Calculated properties

* MoBaCl$_{6}$ [R$\bar{3}$]: HSE magnetic moment per atom 0.25 μB per atom
* AlMoF$_{6}$ [Fm$\bar{3}$m]: SCAN magnetic moment per atom 0.38 μB per atom
* L12 Pd$_{3}$V, +4.5% strain applied along the [001] axis: LDA magnetic moment per atom 0.31 μB per atom
* Ni$_{2}$PtCo$_{2}$Mn$_{3}$ [Fmm2], +2.4% equibiaxial strain in (001), other strain components zero: r²SCAN (remark: doubtful: it relaxed to a cell whose proportions differ from the given one's by over 8%) magnetic moment per atom 0.00 μB per atom
* Fe$_{2}$Sr$_{3}$O$_{4}$I$_{2}$ [I4/mmm]: r²SCAN magnetic moment per atom 0.70 μB per atom
* CoHoC [P4$_{2}$/mmc], under 5 GPa: r²SCAN magnetic moment per atom 1.56 μB per atom
* weberite-type NbGd$_{3}$O$_{7}$ [C222$_{1}$], shear strain of +1.5% between the [010] and [100] directions: GGA-PBEsol magnetic moment per atom 1.91 μB per atom
* Cu$_{14}$MoV [Imm2], lattice fixed to that of VMoNi$_{14}$: r²SCAN magnetic moment per atom 0.14 μB per atom
* VNbBr$_{6}$ [Fm$\bar{3}$m]: TM magnetic moment per atom 0.25 μB per atom
* Al$_{3}$Mn [P4$_{2}$/mnm], +1.6% equibiaxial strain in (001), other strain components zero: MN15-L magnetic moment per atom 0.49 μB per atom
* uranium nitride chloride (UNCl) [P4/nmm], +3% strain along the [001] axis, no transverse cell relaxation: HISS magnetic moment per atom 0.67 μB per atom
* CrNb$_{2}$B$_{6}$ [P6/mmm]: MS-PBEl magnetic moment per atom 0.21 μB per atom
* FeMn5 [P4/mmm]: GGA-PBEsol (remark: doubtful) magnetic moment per atom 0.06 μB per atom
* Pt$_{7}$Co$_{2}$ [P$\bar{3}$1m]: LDA+SOC magnetic moment per atom 0.62 μB per atom
* V$_{2}$Sn$_{2}$PtS$_{10}$ [P$\bar{3}$m1]: sX-LDA magnetic moment per atom 0.13 μB per atom
* Pd2CrTe4 [C2/m], spins up-down-up-down: HSE magnetic moment per atom 0.00 μB per atom
* Ni3AlAg2Cu9 [Cm]: HSE magnetic moment per atom 0.12 μB per atom
* Co2PtMn [Pmmm]: GGA-PBEsol magnetic moment per atom 0.00 μB per atom
* TiCs$_{3}$F$_{6}$ [I4/mmm]: HSE magnetic moment per atom 0.10 μB per atom
* Ni$_{2}$Pt$_{3}$ [P$\bar{1}$], ferromagnetic: vdW-DF2 magnetic moment per atom 0.43 μB per atom
* FeMn [Pm$\bar{3}$m]: MGGAC magnetic moment per atom 1.52 μB per atom
* iron(II,III) sulfide (Fe$_{3}$S$_{4}$) [C2/m], lattice fixed to that of Fe$_{3}$Se$_{4}$: r2SCAN+rVV10 magnetic moment per atom 0.93 μB per atom; vs experimental value: Fe3S4 (Fd-3m): net moment = 0.534 μB/atom (at 5 K, from the saturation magnetisation, on a powder of microcrystals)
* CaCrCl6 [R-3]: r2SCAN+rVV10 magnetic moment per atom 0.25 μB per atom
* FeIr4Cd3 [P4/mmm]: r2SCAN+SOC magnetic moment per atom 0.55 μB per atom